Compound & Symmetry & Theory & Remark & Formation energy [eV per atom] & expt. \\
\hline
monoclinic Hf3RuN2 & Cc & LDA & doubtful: it includes the strain energy of another functional's geometry & -1.15 & - \\
Cd3In2GeO8 & Cm & PBE & - & -1.20 & - \\
tetragonal Zr2Nb3C2N3 & I4mm & MACE-MPA-0 (machine-learned potential) & - & -1.06 & - \\
trigonal GaAl3As2Sb2 & P3m1 & PBEsol & - & -0.20 & - \\
tetragonal KYSn2O6 & P4/mmm & WC & doubtful: it includes the strain energy of another functional's geometry & -2.06 & - \\
trigonal TaW2MoS8 & P3m1 & r2SCAN+rVV10 & doubtful: it includes the strain energy of another functional's geometry & -1.05 & - \\
trigonal ZrSn4S8Se2 & P3m1 & rev-vdW-DF2 & - & -0.71 & - \\
AgCu7O4 & P2/m & PBEsol & - & -0.38 & - \\
orthorhombic IrNiCuAl3 & Cmcm & PET-OMat-S (machine-learned potential) & - & -0.46 & - \\
trigonal RbLiS2 & P3m1 & LDA & doubtful: it includes the strain energy of another functional's geometry & -0.96 & - \\
trigonal LaYO3 (lanthanum yttrium oxide) & P3m1 & PBE & - & -3.42 & - \\
orthorhombic TaNb3P4 & Pmm2 & PBEsol & doubtful & -0.83 & - \\
tetragonal NaCuCdTe2 & P-4m2 & PBEsol & - & -0.25 & - \\
hexagonal Cd3Y2Pb3 & P-6m2 & PBEsol & - & -0.09 & - \\
tetragonal W2Mo2GeSi7 & P4mm & PBEsol & doubtful: it includes the strain energy of another functional's geometry & -0.48 & - \\
Heusler MnFe2Al & Fm-3m & PBEsol & - & -0.22 & - \\
trigonal Al2SeS & P-3m1 & PET-OMAD-S+D3(BJ) (machine-learned potential) & - & -0.74 & - \\
trigonal MgHg3O4 & P3m1 & r2SCAN & - & -0.84 & - \\
rhombohedral H2NbSbO6 & R-3 & AM05 & doubtful: it includes the strain energy of another functional's geometry & -1.44 & - \\
cubic LiBaLaTeO6 & F-43m & r2SCAN & doubtful & -2.49 & - \\
orthorhombic CoCuSi2 & Pmn2_1 & PBE & doubtful: it includes the strain energy of another functional's geometry & -0.19 & - \\
monoclinic Co4Ni4Ge3Si5 & Pm & PBEsol & - & -0.51 & - \\
hexagonal CaLi5 & P6/mmm & PBEsol & - & 0.02 & - \\
monoclinic CuC2N2Te2 & C2/m & PBE & doubtful: it includes the strain energy of another functional's geometry & 0.48 & - \\
tetragonal K2LiInCl6 & P4/mmm & PET-OMat-S (machine-learned potential) & - & -1.71 & - \\
Cd2YCP & P4mm & r2SCAN+rVV10 & doubtful: it includes the strain energy of another functional's geometry & -0.10 & - \\
rhombohedral In3Ga4Sb7 & R3m & PET-OMAD-S (machine-learned potential) & - & -0.08 & - \\
tetragonal NiO (nickel(II) oxide) & P4/nmm & LDA & - & -0.72 & NiO (Fm-3m): formation enthalpy = -239.7 kJ/mol (298 K, Kubaschewski thermochemical tables) \\
monoclinic NbMo3S6Se2 & Pm & PBE+D3(BJ) & - & -0.96 & - \\
rhombohedral In2Ga3P5 & R3m & PET-OMAD-S (machine-learned potential) & - & -0.29 & - \\
hexagonal HfMoS4 & P-6m2 & PET-MAD-S 1.6 (machine-learned potential) & doubtful: it includes the strain energy of another functional's geometry & -1.21 & - \\
tetragonal SrZnTaO4 & I4mm & MACE-MPA-0 (machine-learned potential) & - & -2.46 & - \\